## Pb1 Se1 Sn1 Te1 (space group R3m)
PBEsol results
remark: without LO-TO splitting
highest zone-center phonon frequency: 122 cm⁻¹

## Mo1 S1 Se1, sheet
PBE results
ionization potential: 5.56 eV

## HfMoSe5 (space group I4mm)
PET-MAD-S 1.6 (machine-learned potential) results
lowest optical phonon at the zone centre (negative if imaginary): -47.13 cm⁻¹

## Si clathrate VIII, +1.2% uniaxial strain along [001]
PBE results
volume: 22.6 Å³ per atom
measured: unstrained Si (Fd-3m): volume 20.02 Å³/atom (298 K, diffraction)

## anti-Ruddlesden-Popper Sr4Sb2O
SevenNet-0 (machine-learned potential) results
elastic constant C44: 9.42 GPa
Poisson's ratio (Hill average): 0.327
longitudinal speed of sound in a polycrystal: 3.618 km/s
transverse speed of sound in a polycrystal: 1.835 km/s
elastic Debye temperature: 195.2 K

## P1 W1 (space group I4_1md), +3% uniaxial strain along [100]
PBE results
density of states within about 0.2 eV of the Fermi level: 0.522 states/eV per atom
mean Fermi velocity: 4.888 10⁵ m/s

## O4 Pd1 Se1 (space group C2/c), +2.4% shear strain between [100] and [010]
SCAN results
calculated smallest direct gap: 1.850 eV

## Ge2 Ni1 Pd2 Pt1 (space group P-4m2)
PBE results
density: 11.26 g/cm³
mean distance to the nearest neighbour: 2.464 Å
lattice constant a: 3.742 Å
lattice constant c: 6.443 Å
mean distance from the Pt site to its 8 nearest neighbours: 2.569 Å

## C1 Ge1 Si1 Sn1 (space group Pmm2)
PBE+SOC results
density of states within about 0.2 eV of the Fermi level: 0.263 states/eV per atom
mean Fermi velocity: 8.329 10⁵ m/s

## Ba2SrPbO (space group P4/mmm), +3.6% biaxial strain in the (001) plane, other dimensions held
PBE results
mean in-plane stress, positive in tension: 2.345 GPa

## O2 S3 Se1 Ti1 Zr1, sheet, +2% biaxial strain in its plane
LDA results
remark: doubtful
ionization potential: 5.61 eV

## hexagonal close-packed Tl
LDA results
resistivity times mean free path, ρλ (in the basal plane): 13.68 10⁻¹⁶ Ω m²
resistivity times mean free path, ρλ (along c): 9.118 10⁻¹⁶ Ω m²